Ta2Fe3Co in P6_3/mmc, hexagonal | r²SCAN | maximum local moment m_max: 2.48 Bohr magnetons | magnetic polarization J: 1.19 T | unsigned degree of spin polarisation at EF: 3 % | energy of the lowest non-ferromagnetic order relative to the ferromagnetic state: 9 meV per magnetic atom
RbAu2Br5Cl2 in C2/c | r²SCAN+rVV10 | mass per unit volume: 5.17 g/cm3 | ΔE vs. competing phases: 40 meV atom⁻¹ | atomization energy per atom: 2.49 eV atom⁻¹
cubic Laves phase YFe2 | r²SCAN | net spin moment: 1.23 μB/atom [experimental value: saturation moment per atom 1 μB (10 K, saturation magnetisation)]
SrSiTeO6 in P6_322, hexagonal | r²SCAN | V/N: 12.8 Å3/atom
Ti4Nb2HgSn in Pmmm, orthorhombic | r²SCAN | formation enthalpy: -0.17 eV atom⁻¹
perovskite SrOsO3 in Pnma, orthorhombic | r²SCAN | formation enthalpy: -1.94 eV atom⁻¹
SmGa3Al in I-4m2, tetragonal | r²SCAN | mass per unit volume: 6.63 g/cm3 | ΔE vs. competing phases: 52 meV atom⁻¹ | DOS at EF: 0.39 per eV per atom
EuTh2MgP4 in R-3m, rhombohedral | r²SCAN (remark: the magnetic order is undecided) | net spin moment: 0.00 μB/atom
K7Si3C32F21 in P1 | r²SCAN+rVV10 | calculated lowest direct bandgap: 0.60 eV
MnCrTeO6 in Pc, monoclinic | r²SCAN+U | V/N: 10.6 Å3/atom
TiTa2C3 in P6_3/mmc, hexagonal | r²SCAN | V/N: 11.0 Å3/atom
Li5Mg3MoO8F in P1, triclinic | r²SCAN | modulus of rigidity (G): 74 GPa | Young's modulus: 180 GPa
K2Ti2O5 in C2/m, monoclinic | r²SCAN+U | formation enthalpy: -2.90 eV atom⁻¹
ZnVO3 in Cmcm, orthorhombic | PBEsol | calculated lowest direct bandgap: 1.04 eV
RbAuTiTe3 in P21/m | r²SCAN+rVV10 | formation enthalpy: -0.77 eV atom⁻¹
MnGa2Sb2 in Ibam | r²SCAN+rVV10 | formation enthalpy: -0.13 eV atom⁻¹
MnAuF6 in I4/mmm, tetragonal | r²SCAN | calculated lowest direct bandgap: 0.82 eV
Cs2Cu2F9 in P4/mmm, tetragonal | r²SCAN | mass per unit volume: 3.56 g/cm3 | ΔE vs. competing phases: 63 meV atom⁻¹ | atomization energy per atom: 3.29 eV atom⁻¹
MnCrS2 in Pmc2_1, orthorhombic | r²SCAN+rVV10 (remark: the magnetic order is undecided) | maximum local moment m_max: 4.05 Bohr magnetons | magnetic polarization J: 0.14 T | unsigned degree of spin polarisation at EF: 100 % | energy of the lowest non-ferromagnetic order relative to the ferromagnetic state: -120 meV per magnetic atom
W3CoB in Cmcm, orthorhombic | r²SCAN | maximum local moment m_max: 1.58 Bohr magnetons | magnetic polarization J: 0.33 T | unsigned degree of spin polarisation at EF: 27 % | energy of the lowest non-ferromagnetic order relative to the ferromagnetic state: 12 meV per magnetic atom
δ-P3N5 in C2/c, monoclinic | r²SCAN | modulus of rigidity (G): 272 GPa | Young's modulus: 635 GPa
ScCrS3 in R-3, rhombohedral | r²SCAN (remark: the magnetic order is undecided) | maximum local moment m_max: 2.75 Bohr magnetons | magnetic polarization J: 0.37 T | energy of the lowest non-ferromagnetic order relative to the ferromagnetic state: 0.0 meV per magnetic atom
CoFe3V2O10 in C2, monoclinic | a study of an altermagnet's splitting in HSE06 (with r²SCAN+U's k-mesh correction) (remark: from a coarse k-mesh) | HSE06 mean altermagnetic band splitting: 0.237 eV
V3NiPt2 in P4/mmm | r²SCAN | V/N: 13.5 Å3/atom
Li2CaNi9 in R-3m, rhombohedral | r²SCAN | maximum local moment m_max: 0.68 Bohr magnetons | magnetic polarization J: 0.36 T | unsigned degree of spin polarisation at EF: 66 % | energy of the lowest non-ferromagnetic order relative to the ferromagnetic state: 18 meV per magnetic atom
Na4GeO4 in P-1, triclinic | r²SCAN | net spin moment: 0.00 μB/atom
Ta2NiP in Amm2, orthorhombic | r²SCAN | mass per unit volume: 13.15 g/cm3 | atomization energy per atom: 6.73 eV atom⁻¹ | DOS at EF: 0.435 per eV per atom
Tm3YO6 in R-3, rhombohedral | PBE (remark: 4f moments left out) | net spin moment: 0.00 μB/atom
EuIrCu in Imma, orthorhombic | r²SCAN | mass per unit volume: 12.77 g/cm3 | ΔE vs. competing phases: -13 meV atom⁻¹ | atomization energy per atom: 4.79 eV atom⁻¹ | DOS at EF: 0.91 per eV per atom
Ir2NiSi in I4/mcm, tetragonal | r²SCAN | V/N: 12.9 Å3/atom
Ce2FeGa6 in Fm-3m, cubic | r²SCAN | net spin moment: 0.06 μB/atom
LiAlTe2 in I-42d, tetragonal | r²SCAN+rVV10 | V/N: 29.8 Å3/atom